When ordered Rb<sub>0.5</sub>K<sub>0.5</sub>Cl [Fm-3m] is calculated with HSE06, the calculated least direct gap is 6.64 eV. When wurtz-stannite Cu<sub>2</sub>CdSiSe<sub>4</sub> is calculated with HSE06, the calculated least direct gap is 1.57 eV. We ran HSE06 on MgPdGeO<sub>4</sub> [Imma] and found that its calculated least direct gap is 2.82 eV. When TlSbSe<sub>2</sub> [R-3m] is calculated with r2SCAN, the calculated least direct gap is 0.06 eV. Measurements on TlSbSe2 (monoclinic, P21) find a band gap of 0.82 eV (single crystal). We ran HSE06 on CdGeO3 [R-3c] and found that its calculated least direct gap is 2.93 eV. We ran HSE06 on TlPd<sub>3</sub>O<sub>4</sub> [Fm-3m] and found that its calculated least direct gap is 2.72 eV. We ran HSE06 on RbIn<sub>4</sub>Br<sub>5</sub> [P4] and found that its calculated least direct gap is 2.41 eV. We ran HSE06 on Cs<sub>2</sub>KSb [P6<sub>3</sub>/mmc] and found that its calculated least direct gap is 0.98 eV. When WO<sub>3</sub> [Cmcm] is calculated with HSE06, the calculated least direct gap is 2.76 eV. In the lab, WO3 (P21/c) shows a smallest direct gap of 3.5 eV (direct optical gap, photoelectrochemical). We ran r2SCAN on CaZnSn2P4 [I-4] and found that its calculated least direct gap is 1.09 eV. We ran r2SCAN on Na<sub>4</sub>Ti<sub>11</sub>O<sub>24</sub> [C2/m] and found that its calculated least direct gap is 3.47 eV. When LiAl(TeO<sub>3</sub>)<sub>2</sub> [P2<sub>1</sub>] is calculated with HSE06, the calculated least direct gap is 5.46 eV. We ran HSE06 on orthorhombic perovskite LaTmO<sub>3</sub> (remark: 4f levels left out) and found that its calculated least direct gap is 6.45 eV. We ran HSE06 on SnSO<sub>4</sub> [C2] and found that its calculated least direct gap is 4.67 eV. We ran HSE06+D3 on GaSe [P-3m1] and found that its calculated least direct gap is 1.56 eV and its density is 5.23 g/cm³. When GaSe (hexagonal layered) is measured, the smallest direct gap is 2.2 eV. When GaSe (hexagonal) is measured, the density is 5.03 g/cm³ (300 K). We ran HSE06 on Hg<sub>2</sub>BOF<sub>3</sub> [P2<sub>1</sub>/m] and found that its calculated least direct gap is 3.94 eV. When LuNbN2 [P63/mmc] is calculated with HSE06, the calculated least direct gap is 0.73 eV. When LiGeBr<sub>3</sub> [R3c] is calculated with HSE06, the calculated least direct gap is 3.55 eV. We ran HSE06 on Li3AlF6 [Pna21] and found that its calculated least direct gap is 10.70 eV. When TlInBr2 [Fm-3m] is calculated with HSE06, the calculated least direct gap is 1.89 eV. We ran r2SCAN+rVV10 on CaSiF6 [R-3] and found that its calculated least direct gap is 8.98 eV. When NaSnVO<sub>4</sub> [Cmcm] is calculated with HSE06, the calculated least direct gap is 2.76 eV. We ran HSE06 on Li<sub>2</sub>MgSi [F-43m] and found that its calculated least direct gap is 2.58 eV. When Pb<sub>2</sub>YSbO<sub>6</sub> [Fm-3m] is calculated with HSE06, the calculated least direct gap is 3.61 eV. We ran r2SCAN on Li<sub>2</sub>ZnGeO<sub>4</sub> [Cmc2<sub>1</sub>] and found that its calculated least direct gap is 3.68 eV. When AlGe<sub>2</sub>Se [P-3m1] is calculated with HSE06, the calculated least direct gap is 1.01 eV. When BaCa<sub>2</sub>P<sub>2</sub> [P-3m1] is calculated with r2SCAN, the calculated least direct gap is 1.82 eV. We ran HSE06 on KNaTeS<sub>2</sub> [Cmc2<sub>1</sub>] and found that its calculated least direct gap is 1.49 eV. We ran HSE06 on MgInCl<sub>3</sub> [R-3c] and found that its calculated least direct gap is 4.30 eV. We ran r2SCAN+U on In<sub>3</sub>Cr<sub>5</sub>O<sub>12</sub> [R3] and found that its calculated least direct gap is 2.33 eV. When α-GaPO<sub>4</sub> is calculated with HSE06, the calculated least direct gap is 6.79 eV. Measurements on GaPO4 (P3121) find a band gap of 7.1 eV. We ran HSE06 on AgInSiSe<sub>4</sub> [I-4] and found that its calculated least direct gap is 2.46 eV.